Calculated properties

HSE06 run on NbGaF6 (Fm-3m) finished: calculated smallest direct gap = 4.101 eV
AM05 run on Ta4NbCN4 (P3m1), neutral Ta vacancy (site 2 of 4), 40-atom cell finished: D(E) averaged from about 0.4 eV below to about 0.4 eV above EF = 0.349 states/eV per atom
PBEsol run on Cd2SeTe (Pmm2), neutral Cd vacancy (site 5 of 6), 24-atom cell, from the pure elements (remark: doubtful) finished: E_form = 2.48 eV
PBEsol run on Ni2AlB2 (P2/m) finished: D(E) averaged from about 0.4 eV below to about 0.4 eV above EF = 0.254 states/eV per atom
r2SCAN+D3(BJ) run on ordered GaSe0.5S0.5 (R3m), ultrathin sheet, layer count 1 (remark: doubtful) finished: electron affinity χ = 3.48 eV
r2SCAN run on CaV2O5 (Pmmn) (remark: not the ground state) finished: a = 3.568 Å, cell length b = 11.31 Å, c lattice constant = 4.957 Å [experiment: a = 3.6 Å (X-ray diffraction, on the paper's own axes)]
LDA run on ordered InAs0.625Sb0.375 (Pm) finished: calculated energy of the lowest unoccupied state relative to the highest occupied state = 0.000 eV
optPBE-vdW run on Zr2Ni4GaSb (C2/m) finished: D(E) averaged from about 0.4 eV below to about 0.4 eV above EF = 0.579 states/eV per atom